DFT results

[PET-OMat-S (machine-learned potential)] tetragonal Ca-Mg-Cu-Ga compound Ca₂MgCu₄Ga₃ (P4̄m2): bulk modulus = 62 GPa
[r2SCAN] hexagonal Ta-Pt compound TaPt₅ (P6̄2m): volume = 15.6 Å³ per atom
[PBEsol] tetragonal La₂SmO₄Cl (P4/mmm): volume = 18.1 Å³ per atom
[PBEsol] tetragonal zirconium gallium boride Zr₄GaB (P4/mcc), 2.5 GPa: density of states within about 0.4 eV of the Fermi level = 1.040 states/eV per atom
[HSE06] monoclinic francium sodium silver sulfide Fr₄NaAg₃S₄ (C2/m), 2 GPa: computed band gap = 2.74 eV
[LDA] monoclinic yttrium copper sulfide YCuS₂ (C2/m): mean electron mass = 0.78 electron masses
[DD-r²SCANH] orthorhombic ordered GaSb₀.₅P₀.₅ (Pmc2₁): computed smallest direct gap = 0.894 eV
[r2SCAN] Ta4SnC2As (P-6m2), +1.6% biaxial strain in the (0001) plane: strain normal to the (0001) plane = -1.563 %
[PBEsol] tetragonal GaZnCo₂Pt₂Hf₂ (P4̄m2), 3 GPa: density of states within about 0.2 eV of the Fermi level = 0.650 states/eV per atom, spin polarisation near the Fermi level = -20.87 %, largest spin moment on one atom = 0.929 μB
[PBEsol] tetragonal manganese cobalt cadmium silicide MnCoCdSi (P4mm), +3.6% biaxial strain parallel to (100): net moment = 0.65 μB per atom
[MACE-MPA-0 (machine-learned potential)] trigonal Ge₄Si₅C₃ (P3m1): volume = 15.9 Å³ per atom
[r2SCAN] rhombohedral Mg-Co-Ni-Zn compound Mg₄Co₂NiZn (R3̄m): volume = 15.1 Å³ per atom
[SevenNet-l3i5 (machine-learned potential)] tetragonal zirconium tantalum cobalt silicide ZrTaCoSi₂ (I4̄m2): shear modulus (Hill average) = 44.36 GPa, Young's modulus (Hill average) = 122.0 GPa, elastic constant C11 = 192.3 GPa, elastic constant C12 = 163.4 GPa, elastic constant C13 = 124.2 GPa, elastic constant C33 = 252.1 GPa
[MACE-MPA-0+D3(BJ) (machine-learned potential)] rhombohedral cadmium mercury beryllium telluride CdHg₃BeTe₅ (R3m): shear modulus (Hill average) = 12.60 GPa, Young's modulus (Hill average) = 34.44 GPa, elastic constant C11 = 61.45 GPa, elastic constant C12 = 35.03 GPa, elastic constant C13 = 29.13 GPa, elastic constant C33 = 80.51 GPa
[LDA] trigonal discandium carbide (Sc₂C) (P3̄m1), -0.75% biaxial strain parallel to (0001): volume = 16.8 Å³ per atom
[rev-vdW-DF2] MoSSe (Pm): volume = 19.2 Å³ per atom
[PBEsol+D3(BJ)] triclinic C₁₀H₆Cl₂N₂S₂ (P1̄), 3 GPa: mean electron mass = 0.68 electron masses
[HSEsol+SOC] orthorhombic lutetium rhodium boride Lu₂Rh₅B₄ (Fmmm): computed band gap = 0.00 eV
[RS-DDH] Ca2Sn3O8 (C2/m): computed band gap = 5.17 eV
[non-SCC DFTB+LJ (tight binding)] C10H22 (P-1): computed band gap = 14.96 eV
[MEAM (force field)] fcc metallic rhodium, +1% strain applied along the [110] axis: volume = 13.8 Å³ per atom [observed: unstrained Rh (Fm-3m): volume 13.75 Å³/atom (diffraction)]
[LDA] monoclinic Bi₂Sr₂O₂S₃ (C2/m) (remark: doubtful: it includes the strain energy of another functional's geometry): energy of formation = -1.80 eV per atom
[HISS] rhombohedral lithium scandium bismuth oxide LiSc₂BiO₆ (R3), -2.25% biaxial (0001) strain at constant perpendicular cell length: mean electron mass = 0.83 electron masses
[PBEsol] tetragonal La-Ir-Zn compound LaIr₂Zn₂ (I4/mmm): bulk modulus = 133 GPa